First-principles data

| compound | space group | observed | method | V/N [Å3/atom] |
|---|---|---|---|---|
| Ba3HfSn2O9 | P4/mmm | - | DFT (r2SCAN) | 14 |
| LuPtB3 | Cmcm | - | DFT (r2SCAN) | 11 |
| Mg7Be8Sn16GeP32 | P-4 | - | r2SCANh | 22 |
| Ba3Ta3O10 | Cmmm | - | DFT (r2SCAN) | 15 |
| Ca2O7Sb2 | Fd-3m | volume 12.27 Å³/atom (diffraction) | hybrid DFT (HSE06) | 13 |
| C3Ta4 | P6_3/mmc | - | DFT (r2SCAN) | 12 |
| Ba2O | P-3m1 | - | r2SCAN+rVV10 | 32 |
| AsHf7O16 | P1 | - | DFT (r2SCAN) | 12 |